AM05 run on B20 CoSi [P213] finished: bulk modulus B_0 = 250 GPa [experiment: bulk modulus = 207 GPa]
DFT (PBEsol) run on CsBa2AsBr2 [P-6m2], -0.75% biaxial strain in the (0001) plane finished: volume per atom = 39.4 Å³/atom